Computed values

Zn2MgTe3 in P3m1, no. 156 by WC => orientationally averaged effective hole mass (harmonic average) 0.231 m₀
ZrGe2SiTe8 in C2/m, no. 12 by SevenNet-0 (machine-learned potential) (remark: doubtful: it relaxed to a cell whose proportions differ from the given one's by over 8%) => frequency of the lowest Γ-point optical mode (negative values denote imaginary frequencies) -43.82 1/cm
V4AgLuO12 in P-1, no. 2, -0.5% equibiaxial strain in (001) by PBEsol (remark: doubtful) => orientationally averaged effective hole mass (harmonic average) 6.142 m₀
delta-WN in P-6m2, +1% biaxial strain in the (0001) plane by r2SCAN => average v_F 7.185 10⁵ m/s
ZnMgGeO4 in Imma, no. 74, +2% axial strain along [100] at fixed cross-section by PBE => calculated bandgap 1.79 eV
rock-salt ZnO in Fm-3m, -1% biaxial strain in the (110) plane by PBEsol => volume 9.6 Å^3/atom [measured: unstrained ZnO (P63mc): volume 11.90 Å³/atom (293 K, diffraction)]
SnCs2I6 double perovskite, ε_[001] = -2%, uniaxial by PBE+D3(BJ) => volume 44.3 Å^3/atom [measured: unstrained SnCs2I6 (Fm-3m): volume 43.67 Å³/atom (293 K, diffraction)]
Ba2ZrPbO6 in P4/mmm by PBE => volume 15.8 Å^3/atom
CdI2-type TiTe2 by vdW-DF-cx => electronic density of states near the Fermi level (within about 0.2 eV) 0.467 states/eV per atom, average v_F 4.201 10⁵ m/s
Ge4OS3 in Pm, no. 6, -2.4% axial strain along [010] at fixed cross-section by LDA => strain-induced change in total energy 4.188 meV atom⁻¹, uniaxial tensile stress (negative in compression) -3.188 GPa
CoPd5GeSi2 in Amm2, no. 38 by PBE => formation enthalpy -0.52 eV per atom
β-quartz-type BeF2 by PBEsol (remark: without LO-TO splitting) => highest phonon wavenumber at q = 0 (without LO–TO splitting) 870 1/cm
TiN by RPBE => K_0 262 GPa [measured: bulk modulus 318 GPa (rock-salt)]
Th5Sn3 in P63/mcm by AM05 (remark: doubtful: the average over energy may be far from the value at the Fermi level itself, and can even change the other way) => electronic density of states near the Fermi level (within about 0.4 eV) 0.921 states/eV per atom
AlCuI3Br in Cm, no. 8, P = 0.5 GPa by PBE+D3(BJ) => volume 28.6 Å^3/atom
HfNb5N6 in C2/m, -2.4% uniaxial strain along [100] by LDA => volume 10.4 Å^3/atom
cubic perovskite SnPbO3 by PBE (remark: doubtful) => volume 14.1 Å^3/atom [measured: SnPbO3 (Fd-3m): volume 15.39 Å³/atom (diffraction)]
Al4Co3 in C2/m, no. 12 by PBE => calculated bandgap 0.00 eV
MoTi3Si4 in Pmmm, no. 47 by PET-OMat-S (machine-learned potential) (remark: without LO-TO splitting) => highest phonon wavenumber at q = 0 (without LO–TO splitting) 400 1/cm
ordered Hf0.5Zr0.5Se2, two-dimensional (2D) nanosheet by HSE06@PBE => calculated bandgap 1.18 eV
Cd8S4Se3Te in P3m1 by r2SCAN (remark: doubtful: the gap is so narrow that the bands may be inverted) => electron band mass 0.11 m₀
AlTlLa2O6 in P4/mmm, no. 123 by PBE => volume 13.6 Å^3/atom
VNbTa2O10 in Pm, no. 6, -1.6% equibiaxial strain in (001) by PBE (remark: doubtful) => electron band mass 1.56 m₀
Sn2CuAg5 in Pmm2, no. 25, -3% equibiaxial strain in (001) by PBEsol => maximum first-shell bond length around silver 3.140 Å, perpendicular strain ε_⊥ along the (001) normal 4.584 %
ZrN in P63/mmc, no. 194, ε_[0001] = +0.5%, uniaxial by SevenNet-0 (machine-learned potential) => strain-induced change in total energy 0.404 meV atom⁻¹, uniaxial tensile stress (negative in compression) 2.050 GPa
ScTiGa2 in Pmm2 by PBE (remark: doubtful: it includes the strain energy of another functional's geometry) => formation enthalpy -0.29 eV per atom
PbAgPtMn in F-43m, no. 216 by LDA => volume 17.1 Å^3/atom
CdBeSSe in R3m, no. 160 by HSE06@PBE => calculated lowest direct bandgap 2.907 eV
Al3B5N8 in Imm2, no. 44, P = 1.5 GPa by optB88-vdW => calculated bandgap 1.84 eV
VNF in Cmmm, no. 65, with the lattice vectors of NbNF by r2SCAN => magnetic moment per atom 0.33 μB/atom
Zn2Mg5O7 in C2/m, no. 12, ε_[010] = +1.5%, uniaxial by r2SCAN => calculated bandgap 3.75 eV
In2Al2As2SbP in P1, P1 order with 67% unlike pairs by LAK => electron band mass 0.11 m₀